Calculated properties

At the SevenNet-l3i5+D3(BJ) (machine-learned potential) level, LiErO2 in I41/amd, tetragonal shows a V/N of 12 Å³/atom. Experiment gives LiErO2 (I41/amd) a volume of 12.53 Å³/atom (diffraction). At the Stillinger-Weber (force field) level, zinc blende ZnS in F-43m, cubic shows a V/N of 20 Å³/atom. Experimentally, it has a volume of 20.51 Å³/atom (diffraction). According to DFT (PBE), L10 CuPd in P4/mmm has a V/N of 14 Å³/atom. When CuPd (Pm-3m) is measured, the volume is 13.34 Å³/atom (diffraction). At the PET-OMat-S (machine-learned potential) level, MgCuZnO3 in P3m1, trigonal shows a V/N of 12 Å³/atom. According to DFT (PBE), LiNa3O2 in Ibam has a V/N of 15 Å³/atom. At the DFT (PBE) level, Cd4Te3Se in P-43m, cubic shows a V/N of 34 Å³/atom. At the DFT (PBEsol) level, BAlAsSb in P3m1 shows a V/N of 20 Å³/atom. At the DFT (PBE) level, AgInTe2 in R3m, rhombohedral shows a V/N of 35 Å³/atom. In experiments on AgInTe2 (I-42d), the volume is 33.02 Å³/atom (diffraction). According to MACE-MPA-0 (machine-learned potential), Al2MgO4 spinel in Fd-3m, cubic has a V/N of 10 Å³/atom. In the lab, it shows a volume of 9.42 Å³/atom (diffraction). At the DFT-LDA level, Ni8GeSi3 in Pm, monoclinic shows a V/N of 11 Å³/atom. According to r2SCAN meta-GGA, face-centered cubic Ac has a V/N of 46 Å³/atom. According to MACE-MPA-0 (machine-learned potential), Fe2RhCo in Fm-3m has a V/N of 13 Å³/atom. At the DFT-LDA level, bridgmanite (MgSiO3) shows a V/N of 8 Å³/atom. Measurements on it find a volume of 8.13 Å³/atom (diffraction). According to DFT (PBEsol), Cd2As3I in C2/c, monoclinic has a V/N of 26 Å³/atom. In experiments on it, the volume is 26.35 Å³/atom (diffraction). According to DFT (PBEsol), beta-LiPb has a V/N of 22 Å³/atom. As measured, it has a volume of 21.84 Å³/atom (diffraction). At the DFT (PBE) level, W3Ge2Si4 in Fmm2, orthorhombic shows a V/N of 14 Å³/atom. According to DFT (PBE), Si5Ge3 in P-43m, cubic has a V/N of 22 Å³/atom. At the r2SCAN meta-GGA level, Ga in R-3m, rhombohedral shows a V/N of 22 Å³/atom. Measurements on Ga (Cmcm) find a volume of 18.68 Å³/atom (257 K, diffraction). At the PBE+D3(BJ) level, GaS in P63mc, hexagonal shows a V/N of 22 Å³/atom. As measured, GaS (P63/mmc) has a volume of 21.57 Å³/atom (diffraction). At the DFT (PBEsol) level, MgZn2SeTe2 in Imm2 shows a V/N of 28 Å³/atom. According to GFN1-xTB (tight binding), zinc blende AgBr has a V/N of 32 Å³/atom. Experiment gives AgBr (Fm-3m) a volume of 24.07 Å³/atom (diffraction). At the PET-OMat-S (machine-learned potential) level, WTiNbVO8 in Pm, monoclinic shows a V/N of 12 Å³/atom. At the r2SCAN+D3(BJ) level, Mo4S5SeTe2 in Cm, monoclinic shows a V/N of 20 Å³/atom. At the PET-MAD-S 1.6 (machine-learned potential) level, Na3LiGa4S8 in P-4, tetragonal shows a V/N of 22 Å³/atom. At the PET-OMat-S+D3(BJ) (machine-learned potential) level, CoAsS in P213 shows a V/N of 14 Å³/atom. Experimentally, CoAsS (Pca21) has a volume of 14.49 Å³/atom (diffraction). At the PET-MAD-S 1.6+D3(BJ) (machine-learned potential) level, chalcopyrite CdSnAs2 in I-42d, tetragonal shows a V/N of 28 Å³/atom. At the PW91 level, PdPt3Hg2Te6 in P-3m1, trigonal shows a V/N of 26 Å³/atom. According to DFT (PBE), YSc2In2N5 in C2/m has a V/N of 13 Å³/atom. At the PET-MAD-S 1.6 (machine-learned potential) level, TaAg in P4/nmm shows a V/N of 18 Å³/atom. At the SevenNet-l3i5 (machine-learned potential) level, GeSi3O8 in Pmmm, orthorhombic shows a V/N of 8 Å³/atom. According to SevenNet-0 (machine-learned potential), SnSiGe2O8 in P2/m, monoclinic has a V/N of 10 Å³/atom. According to DFT (PBE), SiGe5N8 in R-3m has a V/N of 10 Å³/atom.